Calculated properties

crystal & symmetry & system & method & remark & result & measured \\
\hline
hexagonal LuH$_3$O$_3$ & P6$_3$ & +1.5% biaxial strain parallel to (11$\bar{2}$0) & DFT (PBEsol) & - & m$_e$* 0.46 m_e & - \\
monoclinic CoCd$_2$MgO$_4$ & Cm & - & HSEsol & - & maximum local spin moment 2.441 μ_B & - \\
rhombohedral SnCdO$_3$ & R32 & - & MACE-MPA-0 (machine-learned potential) & - & Hill-averaged shear modulus G$_H$ 47.27 GPa; VRH Young's modulus 127.3 GPa; elastic stiffness constant C$_{11}$ 225.1 GPa; elastic stiffness constant C$_{12}$ 132.7 GPa; elastic stiffness constant C$_{13}$ 90.06 GPa; elastic stiffness constant C$_{33}$ 186.3 GPa & - \\
orthorhombic PbBaAsBr & Pmm2 & - & HSE06@PBE & - & calculated band gap 0.7 eV & - \\
tetragonal SnSiGe$_2$ & P$\bar{4}$m2 & +1% biaxial strain parallel to (001) & DFT (PBE) & - & unit-cell parameter a 4.207 Å; cell length c 5.879 Å; mass per unit volume 4.660 g/cm3; mean NN distance 2.529 Å; minimum distance from Ge to its nearest neighbors 2.489 Å; maximum distance from Ge to its first-shell neighbors 2.649 Å & - \\
SbBN2 & R3m & - & DFT (PBE) & - & average DOS within approximately ±0.2 eV of the Fermi level 0.240 states/eV per atom; avg. Fermi velocity v$_F$ 4.779 10⁵ m/s & - \\
triclinic MnNaO$_2$ & P$\bar{1}$ & -3.6% biaxial strain parallel to (001) & PET-OMat-S (machine-learned potential) & - & cell volume per atom 11 Å^3/atom & unstrained MnNaO2 (C2/m): volume 10.70 Å³/atom (diffraction) \\
orthorhombic Sn$_2$NiPd & Pmn2$_1$ & - & vdW-DF & - & cell volume per atom 20 Å^3/atom & - \\
orthorhombic VTiO$_4$ & Cmmm & +0.5% biaxial strain parallel to (010) & PBEsol+U & - & maximum local spin moment 1.032 μ_B & - \\
AgP$_2$BiSe$_6$ & - & two-dimensional crystal, in-plane ε$_{xx}$ = ε$_{yy}$ = -3% & DFT (PBE) & doubtful & CBM depth below vacuum 4.0 eV & - \\
orthorhombic SnK$_2$Te$_3$ & Cmce & - & DFT (PBE) & - & unit-cell parameter a 23.39 Å; b 8.784 Å; cell length c 8.828 Å; mass per unit volume 4.246 g/cm3; mean NN distance 3.059 Å; minimum distance from Sn to its nearest neighbors 2.772 Å & a = 23.151, b = 8.628, c = 8.654 Å (170 K, diffraction, on the paper's own axes) \\
tetragonal Cd$_2$SiO$_4$ & I4/mmm & constrained to the Ca$_2$SiO$_4$ lattice & DFT (PBE) & - & static dielectric constant 34 & - \\
WSeS & - & sheet & GFN1-xTB (tight binding) & - & average in-plane Young's modulus of the sheet 110.5 N/m & - \\
monoclinic CoMnB$_8$ & P2/m & - & DFT (PBEsol) & - & calculated band gap 0.0 eV & - \\
monoclinic NbTaY$_2$O$_8$ & C2 & +2.4% strain applied along the [100] axis & DFT (PBEsol) & - & unit-cell parameter a 7.126 Å; b 10.86 Å; cell length c 5.084 Å; mass per unit volume 6.593 g/cm3; mean NN distance 1.959 Å; minimum distance from Nb to its nearest neighbors 1.855 Å & - \\
rutile SnO$_2$ & - & - & hybrid DFT (HSE06) & - & calculated E$_g$ (direct) 2.840 eV & band gap 3.62 eV (rutile, 298 K) \\
monoclinic Sn$_5$Cu$_6$ & - & +2% biaxial strain parallel to (001) & DFT (LDA) & - & average DOS within approximately ±0.4 eV of the Fermi level 0.341 states/eV per atom & - \\
ScGa2AlO6 & R3 & - & MACE-MPA-0 (machine-learned potential) & without LO-TO splitting & ω$_{max}$(Γ) 664 cm-1 & - \\
Ge3C5 & Cm & at 3 GPa & GFN1-xTB (tight binding) & - & cell volume per atom 13 Å^3/atom & - \\
monoclinic Na$_2$H$_2$OS & Pm & - & SevenNet-l3i5+D3(BJ) (machine-learned potential) & doubtful: it relaxed to a cell whose proportions differ from the given one's by over 8% & cell volume per atom 13 Å^3/atom & - \\
Rb2SnPbI6 & P4/mmm & - & PET-MAD-S 1.6 (machine-learned potential) & - & cell volume per atom 49 Å^3/atom & - \\
hcp Ir & P6$_3$/mmc & +1% biaxial strain parallel to (0001) & DFT (LDA) & - & cell volume per atom 14 Å^3/atom & unstrained Ir (Fm-3m): volume 14.15 Å³/atom (diffraction) \\
TaZrGe2 & Pmmm & - & PET-OMAD-S (machine-learned potential) & - & ΔH$_f$ -0.4 eV/atom & - \\
cubic Pd$_6$FeMn & Fm$\bar{3}$m & +1.5% biaxial strain parallel to (001) & DFT (PBEsol) & doubtful & spin polarisation in the vicinity of the Fermi level -24.67 % & - \\